Formula & Symmetry & System & Theory & Remark & Result & measured \\
\hline
ScGaAlInO$_6$ & R3, #146 & - & r²SCAN & - & volume 10.4 Å³/atom & - \\
lanthanum iron silicide (LaFeSi) & P4/nmm, #129 & (100) facet, 4.0 Å slab & GGA-PBEsol & doubtful & mean distance to the nearest neighbour 2.349 Å; distance between the film's outermost nuclei 2.177 Å; shortest distance between two atoms 2.328 Å & - \\
ordered Sn$_{0.4}$Ge$_{0.6}$S$_{0.4}$Te$_{0.6}$ & Cm, #8 & (010) facet, 6.2 Å slab & GGA-PBEsol & - & mean distance to the nearest neighbour 2.607 Å; distance between the film's outermost nuclei 4.237 Å; shortest distance between two atoms 2.218 Å & - \\
TiNbO4 & - & (100) film, about 10 Å thick ({110} on the underlying tetragonal axes), with Se for the outermost O & GGA-PBE & - & calculated band gap 0.00 eV & - \\
titanium niobium molybdenum silicide (TiNb$_2$MoSi$_8$) & C222, #21 & - & r²SCAN & - & lattice constant a 8.355 Å; lattice constant b 8.604 Å; lattice constant c 4.728 Å & - \\
ordered Ga$_{0.5}$Al$_{1.5}$O$_3$ & R3, #146 & - & GGA-PBE & - & lattice constant a 4.872 Å; lattice constant c 13.24 Å & - \\
diamond cubic silicon & - & - & r²SCAN & - & volume 20.1 Å³/atom & volume = 20.02 Å³/atom (diffraction) \\
CsNiCl3-type cesium cadmium bromide & - & (10-10) facet, 6.8 Å slab & TPSS & doubtful: it includes the strain energy of another functional's geometry & surface energy 0.05 J/m2 & - \\
Ag$_3$Cu$_3$AlSn intermetallic & Pm, #6 & Zn substitutional on Cu ($\mathrm{Zn_{Cu}}$) (site 1 of 3), 1 of 12 replaced & GGA-PBEsol & doubtful: it includes the strain energy of another functional's geometry & substitution energy -0.19 eV & - \\
YCu intermetallic & Pm-3m, #221 & - & GGA-PBE & - & lattice constant a 3.477 Å; density 6.024 g/cm³; mean distance to the nearest neighbour 3.011 Å; shortest distance between two atoms 3.011 Å & a = 3.476 Å (CsCl type, 298 K) \\
cadmium tin sulfide (CdSn$_5$S$_6$) & Pm, #6 & Al substitutional on Sn ($\mathrm{Al_{Sn}}$) (site 3 of 5), 1 of 10 replaced & rVV10 & - & calculated widest gap near the Fermi level 0.633 eV; calculated gap between filled and empty levels 0.000 eV & - \\
ordered Cd$_{0.6}$Zn$_{0.2}$Hg$_{0.2}$Se$_{0.2}$Te$_{0.8}$ & C222, #21 & - & r²SCAN & - & energy of formation -0.52 eV/atom & - \\
ordered SnS$_{0.6}$Se$_{1.4}$ & Cm, #8 & - & PBE+D3(BJ) & - & calculated band gap 0.59 eV & - \\
ordered InTe$_{0.25}$Se$_{0.25}$S$_{0.5}$ & P3m1, #156 & Bi substitutional on Se ($\mathrm{Bi_{Se}}$), 1 of 4 replaced & PBE+D3 & doubtful & net spin moment of the cell 0.312 μB; largest spin moment on one atom 0.034 μB & - \\
ordered InSe$_{0.75}$S$_{0.25}$ & Cm, #8 & - & PET-OMAD-S+D3(BJ) (machine-learned potential) & - & shear modulus (Hill average) 18.56 GPa; Young's modulus (Hill average) 47.22 GPa & - \\
NbMoAl$_{10}$ intermetallic & R-3, #148 & Sn substitutional on Al ($\mathrm{Sn_{Al}}$) (next to 9 Al and 3 Mo), 1 of 40 replaced & GGA-PBE & - & lattice constant a 5.023 Å; lattice constant c 26.53 Å; mean distance from the doped site to its 12 nearest neighbours 2.905 Å; change in volume per atom 1.083 % & - \\